First-principles data

* CdZnSeTe in P3m1, +0.5% biaxial strain in the (0001) plane: GGA-PBE volume per atom 30.3 Å³/atom
* rock-salt InN in Fm-3m, +2.4% biaxial strain in the (001) plane: GGA-PBEsol volume per atom 12.8 Å³/atom [experiment: unstrained InN (P63mc): volume 15.39 Å³/atom (diffraction)]